Simulation summary

ordered BeTe0.75Se0.25 (P-4m2, tetragonal) by r²SCAN -> atomic volume 21 Å3/atom
β-tellurium(VI) oxide by r2SCAN+rVV10 -> atomic volume 11 Å3/atom; vs measured: volume 11.27 Å³/atom (diffraction)